Compound  Symmetry  experiment  Functional  Result
bismuth nickel manganese oxide (Bi2NiMnO6)  R3, No. 146  Bi2NiMnO6 (monoclinic rock-salt ordered double perovskite, C2): saturation moment per atom 0.41 μB (ceramic, 5 K, SQUID magnetometry)  r2SCAN+U  magnetisation μ_0M 0.49 T
Na3Sc2PuSe6  C2/m  -  r²SCAN  magnetisation μ_0M 0.20 T
Br6RbV2  C2/m, No. 12  -  r2SCAN+U+rVV10  magnetisation μ_0M 0.20 T; spin polarization of the density of states at the Fermi level 100 %
Br6RbW  C2/c, No. 15  -  r2SCAN+U+rVV10  magnetisation μ_0M 0.047 T